WAl6O12 in R-3 | r2SCAN meta-GGA | incompressibility: 82 GPa
Mo3TiN4 in P-6m2 | r2SCAN meta-GGA | incompressibility: 355 GPa
Al2CaSiS6 in Cmce | r2SCAN meta-GGA | incompressibility: 36 GPa
TiFe4CoAl2 in R3m | r2SCAN meta-GGA | incompressibility: 135 GPa
ZnMg31O32 in P4/mmm | r2SCAN meta-GGA | incompressibility: 168 GPa
ordered Na0.5Li0.5BeAs in P4/nmm | r2SCAN meta-GGA | incompressibility: 52 GPa
As2Te2S in R-3m | r²SCAN+rVV10 | incompressibility: 37 GPa
SrAlGeO6B in R-3 | r2SCAN meta-GGA | incompressibility: 127 GPa
Hf4Ni4YCsTe10 in Cm | r2SCAN meta-GGA | incompressibility: 17 GPa
Hf2S in P63/mmc | r2SCAN meta-GGA | incompressibility: 140 GPa
Mg4B6O12S in I-43m | r2SCAN meta-GGA | incompressibility: 176 GPa
α-quartz SiO2 in P3221 | r2SCAN meta-GGA | incompressibility: 38 GPa; vs experimental value: bulk modulus = 36 GPa (quartz, 298 K)
Zr2HfSe6 in P-31m | r²SCAN+rVV10 | incompressibility: 35 GPa
MoTeO2F6 in Cm | r²SCAN+rVV10 | incompressibility: 25 GPa
ZnCu2P8 in P2_1/c | r2SCAN meta-GGA | incompressibility: 81 GPa
Nb3TeIBr3Cl3 in P-3m1 | r²SCAN+rVV10 | incompressibility: 26 GPa
SnCoY in Pnma | r2SCAN meta-GGA | incompressibility: 78 GPa
ordered Zr0.75Ti0.25N in R-3m | r2SCAN meta-GGA | incompressibility: 266 GPa
Sc3PtAu2Si2Sb in Imm2 | r2SCAN meta-GGA | incompressibility: 116 GPa
WFe2O6 in P4_2/mnm | r²SCAN+U | incompressibility: 213 GPa
NaInS2 in R-3m | r2SCAN meta-GGA | incompressibility: 53 GPa
Be3V2Si in R-3m | r2SCAN meta-GGA | incompressibility: 186 GPa
Cu2MgTe2 in P-3m1 | r²SCAN+rVV10 | incompressibility: 64 GPa
InPd2Ca in Fm-3m | DFT (PBEsol) | incompressibility: 97 GPa
SnCsSb in Pnma | r2SCAN meta-GGA | incompressibility: 9 GPa
Mg2Rh3Al5 in R-3m | r2SCAN meta-GGA | incompressibility: 140 GPa
LiCuTe in F-43m | r2SCAN meta-GGA | incompressibility: 49 GPa
AgCaI3 in R-3 | r2SCAN meta-GGA | incompressibility: 11 GPa
ScRu2Sb in Fm-3m | DFT (PBEsol) | incompressibility: 203 GPa
PdBi4 in P4/mmm | r²SCAN+rVV10 | incompressibility: 49 GPa
CoFeHf2 in Fm-3m | r2SCAN meta-GGA | incompressibility: 157 GPa
TaCrO4 in P2/c | r²SCAN+U | incompressibility: 224 GPa; vs experimental value: TaCrO4 (alloy, P42/mnm): bulk modulus = 181 GPa